Ca3Ti2O7 (I4/mmm, #139), at the lattice parameters of Sr3Ti2O7; GGA-PBEsol; computed lowest direct bandgap 2.242 eV; vs measured: unstrained Ca3Ti2O7 (Cmc21): band gap = 3.94 eV (single crystal, 300 K, optical absorption)
Al2PAs (P-4m2, #115), uniaxial [001] strain of +2.4%, laterally clamped; r2SCANh; computed lowest direct bandgap 2.357 eV
Li2SnI4 (C2/m, #12); WC; computed lowest direct bandgap 2.441 eV
NaLuTe2 (R-3m), on the lattice of NaLaTe2; HSE; computed lowest direct bandgap 2.869 eV
Sc7InN8 (Cmmm, #65); DSH; computed lowest direct bandgap 1.736 eV
O (Cmcm), at 6 GPa; r2SCAN+D4; computed lowest direct bandgap 1.042 eV
NaSbSe2 (R-3m, #166), at the lattice parameters of NaGdSe2; HSE; computed lowest direct bandgap 1.394 eV; vs measured: unstrained NaSbSe2 (Fm-3m): band gap = 1.3 eV (298 K, approximate)
K3TaO8 (I-42m, #121), at the lattice parameters of Rb3TaO8; PBE0@PBE; computed lowest direct bandgap 6.349 eV
Cs2PtF4Cl2 (I4/mmm, #139), -2% uniaxial strain parallel to [001]; HSE; computed lowest direct bandgap 3.531 eV
Ga5PAs3Sb (R3m, #160), uniaxial [11-20] strain of +2.25%, laterally clamped; HSE; computed lowest direct bandgap 0.251 eV
MgCd2ZnTe4 (R3m, #160); r2SCAN+D4; computed lowest direct bandgap 1.393 eV
SnZnTe2 (P3m1, #156); HSE; computed lowest direct bandgap 0.741 eV
ZrSi2O6 (Cm, #8), at the lattice parameters of ZrTi2O6; OFR2; computed lowest direct bandgap 3.283 eV
LiCu3O2 (P2, #3); HSE12; computed lowest direct bandgap 3.019 eV
InAl3Sb4 (R3m); HISS; computed lowest direct bandgap 1.754 eV
Cs2NaIrF6 (Fm-3m, #225); GGA-PBEsol; computed lowest direct bandgap 2.114 eV
LiInTe2 (P-3m1, #164), -1.5% uniaxial strain parallel to [11-20]; GW (G0W0 from HSE06); computed lowest direct bandgap 1.669 eV; vs measured: unstrained LiInTe2 (chalcopyrite, I-42d): band gap = 1.46 eV
In2AlAs2Sb (I-4m2), at 6 GPa; r2SCAN0; computed lowest direct bandgap 2.113 eV
Sr5ZnO6 (C2/m, #12); GGA-PBEsol; computed lowest direct bandgap 2.661 eV
NaYLuF7 (Amm2, #38); HSE12; computed lowest direct bandgap 8.709 eV
Pb3ZnSTe3 (R3m, #160); PBE0 (remark: doubtful: this method may have relaxed the cell to another structure than the given one); computed lowest direct bandgap 1.698 eV
Sc2GaN3 (I4/mmm, #139), (001) biaxial strain, ε = +2%; ωB97X; computed lowest direct bandgap 6.386 eV
ZnCdSn2P3As (P1, #1), (001) biaxial strain, ε = +1%; HSE; computed lowest direct bandgap 1.064 eV; strain-induced change in total energy 1.429 meV atom⁻¹; mean in-plane stress σ_∥ (positive = tensile) 0.914 GPa
TlInCd2F4Cl2 (I4mm, #107), pressurized to 1 GPa; r2SCAN+SOC; computed lowest direct bandgap 2.624 eV
SiC (P4_2/mnm, #136), -3% uniaxial strain parallel to [100]; HSE; computed lowest direct bandgap 3.537 eV; vs measured: unstrained SiC (3C, F-43m): smallest direct gap = 6.0 eV (298 K)
ZnHfO3 (R3c, #161), at the lattice parameters of ZnGeO3; GGA-PBEsol; computed lowest direct bandgap 4.126 eV
C3S2 (Cmce), at 1 GPa; HSE06+D3; computed lowest direct bandgap 2.530 eV
RbK2NaBr4 (P2/m, #10); QSGW; computed lowest direct bandgap 7.708 eV
SnSe2 (I-42d, #122), -4.5% uniaxial strain parallel to [110]; DD-RSH-CAM; computed lowest direct bandgap 2.601 eV; vs measured: unstrained SnSe2 (P-3m1): smallest direct gap = 1.62 eV (optical measurement)
AgCu2AsTe4 (I-42m), -1.6% biaxial strain in the (001) plane; HSE (remark: doubtful); computed lowest direct bandgap 0.221 eV
MoBr6 (R-3, #148), pressurized to 2 GPa; LDA (remark: doubtful: the gap is so narrow that the bands may be crossed or inverted); computed lowest direct bandgap 0.076 eV
AuTaO3 (R-3c), on the lattice of AgTaO3; HSE; computed lowest direct bandgap 2.594 eV